| crystal | symmetry | case | experimental value | theory | remark | computed smallest direct gap [eV] |
|---|---|---|---|---|---|---|
| BiSbTe3 | C2/m | sheet, 2 layers | - | HSE06@PBE | - | 0.742 |
| ZrGeO4 | - | (001) film, about 10 Å thick, with Se for the outermost O | - | AM05 | - | 0.762 |
| Ga2AlAsSb2 | - | (010) film, about 9 Å thick ({100} on the underlying tetragonal axes) | - | HSE06@PBE | - | 1.355 |
| Sn | P6_3/mmc | (0001) slab, 3.8 Å layer with hydrogen surface passivation | bulk Sn (Fd-3m): band gap = 0 eV (at an unstated temperature) | PBE | - | 0.436 |
| rock-salt PbTe | - | (001) slab, 19.3 Å thick layer | bulk PbTe (rocksalt, Fm-3m): smallest direct gap = 0.32 eV (300 K, direct) | rev-vdW-DF2 | - | 0.942 |
| CdCl2 | R-3m | - | band gap = 6.4 eV (single crystal, near-normal-incidence reflectance) | LDA | - | 3.403 |
| ordered Cd0.5Zn0.5Cl2 | C2/m | - | - | PBE+D3(BJ) | - | 3.857 |
| GeSi5 | Imm2 | - | - | PBE | - | 1.022 |
| LiAlH4 | P-43m | (110) slab, 11.3 Å thick layer | - | PBEsol | - | 3.654 |
| alpha-Bi2O3 | P2_1/c | - | Bi2O3 (β, tetragonal, P-421c): band gap = 2.58 eV | r²SCAN+rVV10 | - | 2.863 |
| ordered W0.5Mo0.5Te2 | Cm | two-dimensional structure, 2-layer stack | - | PBEsol | - | 1.030 |
| ordered In0.5Ga0.5P0.5As0.5 | - | film, in (11-20) orientation,, roughly 8 angstroms thick, using the ordered phase's crystallographic axes | - | PBEsol | - | 1.441 |
| InGa2PAs2 | Imm2 | - | - | WC | - | 0.403 |
| LiH | Fm-3m | (110) surface, 9.8 Å film | - | PBE+D4 | - | 3.080 |
| anatase-type ZrO2 | I41/amd | (100) surface, 8.1 Å film | bulk ZrO2 (monoclinic, P21/c): smallest direct gap = 5.3 eV (electron energy loss spectroscopy) | HSE06@PBE | - | 6.032 |
| zinc-blende BN | - | (110) slab, 15.3 Å thick layer | BN (hexagonal (h-BN), P63/mmc): smallest direct gap = 6.4 eV (film, 300 K, photocurrent spectroscopy) | HSE06@PBE | - | 4.628 |
| ZnSeO4 | P2/c | (001) surface, 9.6 Å film | - | HSE06@PBE | doubtful: the cells may differ in a second way, such as a distortion that only some of them made, so their differences needn't come from the stated change | 4.812 |
| rhombohedral Sb2Te3 | - | - | - | HSE06 | - | 0.346 |
| SiGe | P-6m2 | (0001) surface, 19.4 Å film, hydrogen-capped | - | PBE | - | 0.641 |
| FeOCl-type HfNCl | - | two-dimensional structure, 2-layer stack | bulk HfNCl (R-3m): smallest direct gap = 4.0 eV (powder, optical spectroscopy) | PBE+D3(BJ) | - | 2.154 |
| CsInO2 | P6_3/mmc | (11-20) slab, 3.4 Å thick layer | - | LAK | - | 2.706 |
| YAlO3 | R-3c | (11-20) slab, 10.5 Å thick layer | - | r2SCAN | - | 4.747 |
| Ga3PAs2 | P3m1 | (11-20) surface, 3.9 Å film | - | PBE0@PBE | - | 3.235 |
| alpha-quartz SiO2 | P3221 | (0001) surface, 5.5 Å film | bulk SiO2 (P42/mnm): optical gap = 8.75 eV (single crystal, 290 K, optical absorption threshold) | HSE06@PBE | - | 5.411 |
| diamond-cubic Ge | Fd-3m | (001) slab, 18.7 Å layer with hydrogen surface passivation | - | PBE | - | 0.355 |
| γ-InSe | R3m | two-dimensional structure, layer count 1 | bulk InSe (rhombohedral, R3m): smallest direct gap = 1.35 eV | MS2 | - | 2.044 |
| rock-salt AgCl | Fm-3m | (001) slab, 5.6 Å thick layer | bulk AgCl (Fm-3m): smallest direct gap = 5.1 eV (roughly, at an unstated temperature, from the absorption edge) | PBE0@PBE | - | 4.642 |
| ordered In0.5Ga0.5Se | R3m | - | - | GLLB-SC | - | 1.095 |
| PbGeS3 | P21/c | - | band gap = 2.4 eV (monoclinic) | HSE06@PBE | - | 2.684 |
| GaAl2P3 | P3m1 | (11-20) slab, 3.9 Å thick layer | - | PBE | - | 2.228 |
| PtS2 | P-3m1 | two-dimensional structure, layer count 1 | - | LDA | - | 1.901 |
| ordered TiPtGe0.5Si0.5 | R3m | - | - | optB86b-vdW | - | 1.190 |